First-principles data

HSE06@PBE gives Li₂SnN₂ (P3̄m1, no. 164) (+0.5% uniaxial strain along [0001]) a calculated min. direct gap of 3.328 eV.
PBE0@PBE gives spinel hafnium(IV) nitride a calculated min. direct gap of 2.804 eV. In the lab, Hf3N4 (I-43d) shows a band gap of 2.05 eV (soft X-ray absorption and emission spectroscopy).
MACE-MPA-0 (machine-learned potential) gives Mg₁₀AlAs (Amm2, no. 38) a heat of formation of -0.02 eV per atom.
HSEsol gives ordered Hf₀.₅Zr₀.₅O₂ (C2/m, no. 12) (on the lattice of HfTiO4) a calculated min. direct gap of 6.122 eV.
GGA-PBE gives barium iron niobate (Amm2, no. 38) (-0.8% biaxial strain in the (001) plane) a maximum distance from Nb to its first-shell neighbors of 2.015 Å and an out-of-plane strain normal to (001) of 0.313 %.
r²SCAN+D3(BJ) gives WMo3S6Se2 (Cm) (at 3 GPa) a m_h* (harmonic average over directions) of 0.668 m_e.
LDA (VWN) predicts that MnRhAg₂ (Fm3̄m, no. 225) (at 3 GPa) has a net spin moment of 1.14 μ_B/atom.
EAM (force field) gives FePdCo₂ (P4/mmm, no. 123) a polycrystalline shear modulus in the Voigt-Reuss-Hill approximation of 54.10 GPa, a Young's modulus E in the Hill approximation of 146.4 GPa, an elastic modulus C11 of 200.6 GPa, an elastic modulus C12 of 149.2 GPa, an elastic modulus C13 of 147.8 GPa and an elastic modulus C33 of 200.9 GPa.
GGA-PBEsol gives ordered Hf₀.₂₅Zr₀.₇₅O₂ (P4̄m2, no. 115) (+1.5% biaxial strain in the (001) plane) a mean atomic volume of 11.3 Å³ per atom.
GGA-PBE predicts that Cs₂Sn₂Cl₃I₃ (P4̄m2, no. 115) has a lowest zone-center optical phonon frequency (negative if imaginary) of -132.4 cm-1.
GGA-PBEsol predicts that Na₂PdC₂ (P3̄m1, no. 164) (-2% biaxial strain in the (0001) plane) has a calculated min. direct gap of 0.806 eV. Experimentally, unstrained Na2PdC2 (P-3m1) has a smallest direct gap of 2.09 eV (powder, diffuse reflectance).
revPBE predicts that In₂GaN₃ (Cc, no. 9) has a calculated min. direct gap of 0.243 eV.
r²SCAN gives SrCuSb (P6₃/mmc, no. 194) a lowest zone-center optical phonon frequency (negative if imaginary) of 65.66 cm-1.
r²SCAN predicts that aluminum nitride (P6₃/mmc, no. 194) (remark: without LO-TO splitting) has a maximum zone-center phonon frequency (no LO-TO splitting) of 805 cm-1. In the lab, AlN (F-43m) shows a highest zone-centre phonon of 646 cm⁻¹ (film, infrared spectroscopic ellipsometry).
GGA-PBEsol gives Li₂TaNbO₆ (R3, no. 146) (-2% biaxial strain in the (0001) plane) an out-of-plane strain normal to (0001) of 1.275 %.
GGA-PBE gives Pb₃Zr₂TiO₉ (Amm2, no. 38) (remark: doubtful) an average electron effective mass of 1.92 m_e.
GGA-PBE gives SrZrZn₄Si₄ (P4mm, no. 99) a mean atomic volume of 18.0 Å³ per atom.
GGA-PBEsol gives Ti2N2Se (Cmc21) a mean atomic volume of 18.2 Å³ per atom.
GFN1-xTB (tight binding) predicts that hexagonal gallium nitride (-2% uniaxial strain along [1-100]) has an elastic strain energy of 2.381 meV/atom and a uniaxial stress (+ tensile, − compressive) of -2.946 GPa.
GGA-PBEsol gives FePt₂Ni₉ (P4/mmm, no. 123) a net spin moment of 0.76 μ_B/atom.
PET-MAD-S 1.6+D3(BJ) (machine-learned potential) predicts that WMo₃S₃Se₅ (P3m1, no. 156) has a mean atomic volume of 19.5 Å³ per atom.
PET-MAD-S 1.6 (machine-learned potential) gives In₂NP (P4̄m2, no. 115) a bulk modulus B of 93 GPa.
r²SCAN predicts that RuPd₂Co₃Si₃ (Amm2, no. 38) has an electronic density of states near the Fermi level (within about 0.2 eV) of 0.469 states/eV per atom, a degree of spin polarisation around E_F of -18.56 % and a highest spin magnetic moment among all atomic sites of 1.410 Bohr magnetons.
HSE gives spinel cadmium chromium sulfide (+0.5% biaxial strain in the (001) plane) a calculated bandgap energy of 1.96 eV. As measured, unstrained CdCr2S4 (spinel, Fd-3m) has an optical gap of 1.6 eV (298 K).
DFT-LDA predicts that In₂GaAlSe₆ (R3, no. 146) (remark: doubtful) has an electronic density of states near the Fermi level (within about 0.2 eV) of 0.016 states/eV per atom.
GGA-PBE predicts that titanium dioxide (Fd3̄m, no. 227) (+1.5% biaxial strain in the (001) plane) has an average ε_∞ of 3.182, a direction-averaged n(0) of 1.784 and a birefringence (n_e − n_o) of -0.039. Measurements on unstrained TiO2 (phase not stated) find a refractive index of 2.58. Measurements on unstrained TiO2 (rutile, P42/mnm) find an electronic permittivity of 7.3 (square of refractive index) and a size of the birefringence of 0.287 (at 589 nm).
PBE+U predicts that Cs₂KNi₃F₉ (P6₃/mmc, no. 194) has a highest spin magnetic moment among all atomic sites of 1.830 Bohr magnetons.
GGA-PBE predicts that Sb2Se8I (I422) has an electronic density of states near the Fermi level (within about 0.4 eV) of 0.420 states/eV per atom.
GGA-PBEsol gives Fe2CoNi (Pmmm) (-1% uniaxial strain along [010]) a maximum distance from Co to its first-shell neighbors of 2.515 Å.
GGA-PBEsol predicts that a sheet of ordered VSe₁.₅Te₀.₅ has a net spin moment of 0.33 μ_B/atom.
GGA-PBE gives wurtzite AlSb (P63mc) (+1.2% biaxial strain in the (0001) plane) (remark: without LO-TO splitting) a maximum zone-center phonon frequency (no LO-TO splitting) of 307 cm-1. Experimentally, unstrained AlSb (F-43m) has a highest zone-centre phonon of 319 cm⁻¹ (infrared reststrahlen reflectivity).
PET-OMAD-S (machine-learned potential) predicts that TaMo₃C₄ (Cmmm, no. 65) (remark: without LO-TO splitting) has a maximum zone-center phonon frequency (no LO-TO splitting) of 709 cm-1.